PBE run on Lu2ScAlO6 (P4/mmm) finished: cell volume per atom = 11.4 Å3/atom
GFN1-xTB (tight binding) run on GaAlP2 (#115) finished: cell volume per atom = 21.9 Å3/atom
r²SCAN run on B2 cobalt aluminide, at 5 GPa finished: cell volume per atom = 11.0 Å3/atom
PBE run on tin antimonide (#53) finished: cell volume per atom = 29.6 Å3/atom; vs observed: SnSb (Fm-3m): volume = 28.79 Å³/atom (diffraction)
PBE run on Ag2I3 (#167) finished: cell volume per atom = 33.9 Å3/atom
PBEsol run on hafnium(IV) nitride (#220), (001) biaxial strain, ε = +2.4% finished: cell volume per atom = 15.2 Å3/atom
r²SCAN run on Ti5NbC3N3 (#8) finished: cell volume per atom = 10.1 Å3/atom
rVV10 run on CrNbS4 (#187), at 6 GPa (remark: doubtful) finished: cell volume per atom = 16.8 Å3/atom